Simulation summary

We ran DFT (PBEsol) on Sr2MnVO6 in P4/mmm and found that its magnetic moment per atom is 0.28 μB/atom.
Measurements on Fe0.75Co0.25 (alloy, Im-3m) find a saturation moment per atom of 2.45 μB (magnetization). We ran DFT (PBE) on Fe3Co in R-3m (remark: doubtful) and found that its magnetic moment per atom is 1.37 μB/atom.
We ran DFT (PBEsol) on ErNbO4 in I-4m2 (+4.5% isotropic strain within the (001) plane) and found that its magnetic moment per atom is 0.50 μB/atom.
When LuRhCo in Imma (+3% biaxial strain in the (001) plane) is calculated with DFT (r2SCAN), the magnetic moment per atom is 0.58 μB/atom.
We ran DFT (PBE) on Ni4SiGeO8 in F-43m and found that its magnetic moment per atom is 0.57 μB/atom.
We ran LAK on RuRh in Cmmm (using the RuAg cell parameters) and found that its magnetic moment per atom is 1.23 μB/atom.
When Sr2RuNbO6 in C2/m is calculated with DFT (r2SCAN), the magnetic moment per atom is 0.10 μB/atom.
We ran PBE+U on GdZnTl in P63/mmc (+1.6% biaxial strain in the (0001) plane) and found that its magnetic moment per atom is 2.51 μB/atom.
We ran DFT (PBEsol) on Fe3Co2Pt in Cmmm and found that its magnetic moment per atom is 2.04 μB/atom.
When KNiF3 in P4/mmm (at p = 1.5 GPa) is calculated with DFT-LDA, the magnetic moment per atom is 0.00 μB/atom.
We ran r²SCAN+rVV10 on VNbSe4 in P-6m2 and found that its magnetic moment per atom is 0.16 μB/atom.
We ran DFT (PBE) on Sr3FeN3 in P63/m (on the lattice of Ba3FeN3) and found that its magnetic moment per atom is 0.00 μB/atom.
When RbCrS2O6 in P63mc is calculated with PBE+U, the magnetic moment per atom is 0.30 μB/atom.
We ran PBE+U on CrSbO2F2 in C2/c and found that its magnetic moment per atom is 0.00 μB/atom.
We ran hybrid DFT (HSE06) on La4PdCoO8 in C2/m and found that its magnetic moment per atom is 0.21 μB/atom.
When hexagonal perovskite RbNiCl3 (-2% isotropic strain within the (0001) plane) is calculated with DFT (PBEsol), the magnetic moment per atom is 0.40 μB/atom.